{"formula": "orthorhombic nickel orthoborate", "sg": "Pnnm", "xc": "DFT (r2SCAN)", "cell volume per atom [Å³ per atom]": 9, "observed": "volume = 9.07 Å³/atom (diffraction)"}
{"formula": "B8 barium oxide", "xc": "DFT (r2SCAN)", "r2SCAN-calculated ε_inf": 4.19, "observed": "BaO (rock-salt, Fm-3m): electronic permittivity = 3.8"}